According to r2SCAN meta-GGA, ScFe4Ga4Al4 intermetallic (I4/mmm) has a volume of 14.3 Å^3/atom.
At the r2SCAN meta-GGA level, the lutetium mercury oxide Lu2HgO4 (P-3m1) shows a volume of 15.0 Å^3/atom.
According to r2SCAN meta-GGA, Li4YAs2 (R-3m) has a volume of 16.9 Å^3/atom.
At the r2SCAN meta-GGA level, the cesium indium oxide CsIn3O5 (Pnma) shows a volume of 15.7 Å^3/atom.
According to HSE06 hybrid DFT, Cu2InAlTe4 (I-4) has a volume of 29.1 Å^3/atom.
According to r2SCAN meta-GGA, ScNi4Sn intermetallic (F-43m) has a volume of 13.3 Å^3/atom. When ScNi4Sn (F-43m) is measured, the volume is 13.67 Å³/atom (diffraction).
According to r2SCAN meta-GGA, the iridium silicide Ir2Si3 (P63/mmc) has a volume of 15.2 Å^3/atom.
According to r2SCAN meta-GGA, Sc3Ni8Au intermetallic (R3m) has a volume of 13.2 Å^3/atom.
According to r2SCAN+U+rVV10, the magnesium manganese chloride MgMnCl4 (R-3m) has a volume of 22.5 Å^3/atom.
According to r2SCAN meta-GGA, the bismuth ruthenium telluride BiRuTe (P21/c) has a volume of 23.6 Å^3/atom.
According to r2SCAN meta-GGA, the lithium tin selenide Li2SnSe3 (C2/m) has a volume of 21.3 Å^3/atom. As measured, Li2SnSe3 (Cc) has a volume of 25.08 Å³/atom (173 K, diffraction).
At the r2SCAN meta-GGA level, Nb3Cu (P4/nmm) shows a volume of 16.6 Å^3/atom.
At the r2SCAN meta-GGA level, Zn2AgBO4 (Pmn21) shows a volume of 10.5 Å^3/atom.
According to vdW-DF-cx, KNaSe (Pnma) has a volume of 28.1 Å^3/atom. Measurements on KNaSe (Pnma) find a volume of 28.00 Å³/atom (diffraction).
At the r2SCAN meta-GGA level, K3I2Br (P-3m1) shows a volume of 41.6 Å^3/atom.
According to r2SCAN meta-GGA, the yttrium gallium nitride Y4GaN3 (P63/mmc) has a volume of 17.2 Å^3/atom.
At the r2SCAN meta-GGA level, the silver zinc fluoride AgZn2F5 (Cmcm) shows a volume of 12.9 Å^3/atom.
According to r2SCAN meta-GGA, the aluminum germanide Al3Ge (Pm-3m) has a volume of 16.5 Å^3/atom.
According to r2SCAN meta-GGA, the yttrium nickel silicide YNi3Si2 (Imma) has a volume of 13.8 Å^3/atom.
At the r2SCAN meta-GGA level, La3Si2O (C2/c) shows a volume of 25.3 Å^3/atom.
According to r2SCAN meta-GGA, BaB6 (Pm-3m) has a volume of 11.2 Å^3/atom. When BaB6 (Pm-3m) is measured, the volume is 11.11 Å³/atom (diffraction).
At the r2SCAN meta-GGA level, strontium zincate (Pnma) shows a volume of 13.8 Å^3/atom. Experimentally, it has a volume of 13.90 Å³/atom (diffraction).
According to HSE06 hybrid DFT, GaAgSeS (Cc) has a volume of 23.4 Å^3/atom.
At the HSE06 hybrid DFT level, the bismuth molybdenum oxide Bi2MoO6 (Aea2) shows a volume of 14.3 Å^3/atom. Experimentally, Bi2MoO6 (Pca21) has a volume of 13.62 Å³/atom (diffraction).
According to r2SCANh, the zinc beryllium telluride ZnBeTe2 (I-42d) has a volume of 25.4 Å^3/atom.
According to HSE06 hybrid DFT, the magnesium beryllium phosphide MgBe2P2 (P-3m1) has a volume of 14.2 Å^3/atom.
According to r2SCAN+rVV10, the tin tungsten oxide Sn2WO5 (P21/c) has a volume of 16.4 Å^3/atom.
According to r2SCAN meta-GGA, InZr3C2 MAX phase has a volume of 16.6 Å^3/atom.
According to r2SCAN+rVV10, the barium hafnium oxide Ba3Hf2O7 (I4/mmm) has a volume of 15.7 Å^3/atom.
At the r2SCAN meta-GGA level, silver(I) orthoborate (R-3c) shows a volume of 13.6 Å^3/atom. In experiments on it, the volume is 13.59 Å³/atom (diffraction).
According to r2SCAN meta-GGA, the strontium hafnium nitride Sr7HfN6 (Pbcn) has a volume of 20.1 Å^3/atom.
According to r2SCAN meta-GGA, Y3Pd6Zn2 (Im-3m) has a volume of 19.0 Å^3/atom.